We ran r2SCAN-L on CaAgSb in F-43m and found that its calculated lowest direct bandgap is 0.522 eV.
We ran DSH on Al2B2N5Sc in No. 44 (on the lattice of GaAl2B2N5) and found that its calculated lowest direct bandgap is 3.921 eV.
We ran CAM-B3LYP on AuBiCsNa in No. 40 and found that its calculated lowest direct bandgap is 3.059 eV.
When ordered Sc0.2In0.8N in No. 119 is calculated with revPBE0, the calculated lowest direct bandgap is 1.901 eV.
When ordered GaP0.4As0.6 in No. 119 is calculated with PBE0, the calculated lowest direct bandgap is 2.435 eV. In the lab, GaP0.4As0.6 (alloy, F-43m) shows a band gap of 1.91 eV (300 K).
When ordered Mg0.5Zn0.5O in No. 160 (+1% biaxial strain in the (0001) plane) is calculated with HSE06@PBE, the calculated lowest direct bandgap is 3.426 eV. In the lab, Mg0.5Zn0.5O (alloy, P63mc) shows a band gap of 4.5 eV (film).
We ran v2-sregTM on CdPb2S3 in No. 71 (-0.8% biaxial strain in the (001) plane) and found that its calculated lowest direct bandgap is 1.291 eV.
We ran DD-RSH-CAM on B2Ga2O7Sr in No. 155 and found that its calculated lowest direct bandgap is 8.514 eV.